Computed values

Within MACE-MPA-0 (machine-learned potential), Ti4V4CN7 (Amm2) is found to have a wavenumber of the lowest-lying optical phonon at the Brillouin zone centre (negative if imaginary) of 75.11 cm⁻¹.

AlGaN2 (No. 156) was studied in DFT (PBEsol), where its wavenumber of the lowest-lying optical phonon at the Brillouin zone centre (negative if imaginary) equals 181.2 cm⁻¹, its mean electronic dielectric constant ε∞ equals 5.127, its zero-frequency electronic refractive index (directional average) equals 2.264 and its linear birefringence (e-ray index minus o-ray index) equals 0.037. Experimentally, Al0.5Ga0.5N (alloy, P63mc) has an electronic permittivity of 4.4 (film, in the basal plane, infrared ellipsometry).